| Crystal | Symmetry | Case | Functional | Remark | Cell volume per atom [Å3/atom] | experiment |
|---|---|---|---|---|---|---|
| K₂Ag₂SeTe | P4mm | - | revPBE | - | 30.4 | - |
| ZrTiSiGe | Pmm2 | - | DFT-PBEsol | - | 16.8 | - |
| intermetallic TaRhCo₂ | P4/mmm | - | DFT-PBEsol | - | 12.6 | - |
| strontium magnesium rhenium sulfide (Sr₂MgReS₆) | Fm3̄m | input cell with Fm-3m symmetry | DFT-PBE | - | 22.3 | - |
| strontium ruthenium tin oxide (Sr₃Ru₂SnO₉) | Cmmm | - | DFT-PBE | - | 13.0 | - |
| rutile NiF2 | P42/mnm | - | DFT-PBEsol | doubtful | 10.7 | volume = 11.11 Å³/atom (diffraction) |
| tetragonal TaRu | - | pressure: 3 GPa | LAK | - | 16.2 | TaRu (P4/mmm) at ambient pressure: volume = 15.79 Å³/atom (diffraction) |
| intermetallic CoPd | Pm3̄m | - | r2SCAN+rVV10 | - | 13.6 | - |
| lead tin zirconium oxide (Pb₂SnZrO₆) | P4/mmm | - | DFT-PBEsol | - | 13.9 | - |
| FeWSn2 | P21 | +2.4% biaxial strain in the (010) plane | DFT-PBEsol | - | 18.1 | - |
| magnesium lead selenide (MgPbSe₂) | P3m1 | - | vdW-DF2 | - | 35.5 | - |
| intermetallic LaCu₂ | P6/mmm | - | DFT-PBEsol | - | 19.9 | volume = 20.81 Å³/atom (diffraction) |
| Pb3Zr2TiO9 | Pm | - | DFT-PBEsol | - | 13.9 | - |
| Si₂CGe | P6̄m2 | - | r2SCAN+rVV10 | - | 20.8 | - |
| BaMnSb2 | I4/mmm | - | PET-OMat-S (machine-learned potential) | not the ground state | 30.5 | volume = 31.22 Å³/atom (diffraction) |
| InGaPSb | R3m | uniaxial strain ∥ [0001]: -1.6% | DFT-PBE | - | 28.2 | - |
| HgZnSTe | R3m | pressure: 8 GPa | DFT-r2SCAN | - | 24.2 | - |
| strontium lanthanum manganese oxide (SrLa₂MnO₅) | I4/mcm | - | PBE+U | - | 15.6 | - |
| VWCAs | R3m | - | PET-OMAD-S (machine-learned potential) | - | 12.5 | - |
| Ga₃Al₂P₄As | R3m | - | DFT (LDA) | - | 20.3 | - |
| intermetallic Ni₃Cu₂Al₅ | P4/mmm | uniaxial strain ∥ [110]: +3% | PET-OMat-S (machine-learned potential) | - | 12.6 | - |
| K₄HBr₃ | P4/mmm | - | DFT-PBEsol | - | 33.1 | - |
| bcc Ag | - | - | GFN1-xTB (tight binding) | - | 19.1 | Ag (Fm-3m): volume = 17.06 Å³/atom (diffraction) |
| intermetallic AgCuPdSn | F4̄3m | - | DFT-PBEsol | - | 15.9 | - |
| Mg₂SnGeO₆ | R3 | uniaxial strain ∥ [112̄0]: +2% | rigid-ion Morse (force field) | - | 10.8 | - |
| Al₄NAs₃ | Cmmm | - | DFT-PBE | - | 16.3 | - |
| ordered Cd₀.₅Hg₀.₅Te | P6̄m2 | pressure: 1 GPa | DFT-PBE | - | 34.5 | - |
| MoGe | P213 | -1% biaxial strain in the (001) plane | DFT-PBE | - | 15.4 | - |
| Ga₄Al₂N₃P₃ | P3m1 | pressure: 9 GPa | SevenNet-l3i5 (machine-learned potential) | - | 14.5 | - |
| niobium tungsten selenide (NbW₃Se₈) | Imm2 | pressure: 4 GPa | GFN1-xTB (tight binding) | - | 17.4 | - |
| cadmium chromium manganese oxide (Cd₂CrMnO₅) | Ima2 | - | PBE+U | - | 12.8 | - |
| intermetallic FeCo₂Pt | P2/m | - | optB86b-vdW | - | 12.3 | - |